Experiment gives BeTe (F-43m) a C11 of 89 GPa (film, Raman frequencies of folded acoustic phonons). At the BEEF-vdW level, BeTe (F-43m, no. 216) shows an aggregate shear modulus of 40.3 GPa, an E<sub>iso</sub> of 97.7 GPa, an isotropic Poisson ratio ν of 0.212, an elastic stiffness c11 of 97.2 GPa, an elastic stiffness c12 of 36.3 GPa and an elastic stiffness c13 of 36.3 GPa.
According to r2SCAN0, Na<sub>3</sub>MoO<sub>4</sub>Cl (P4/nmm, no. 129) has an enthalpy of formation of -2.17 eV per atom.
As measured, AgAlSe2 (I-42d) has a band gap of 2.55 eV. According to mBJ, chalcopyrite AgAlSe2 (I-42d) (on the r2SCAN structure) has a calculated band gap of 2.40 eV.
At the PBE0 level, galenobismutite (PbBi<sub>2</sub>S<sub>4</sub>) (remark: it relaxed far from the starting structure) shows an elastic stiffness c33 of 74.7 GPa, an elastic stiffness c44 of 28.6 GPa and an elastic stiffness c66 of 10.5 GPa.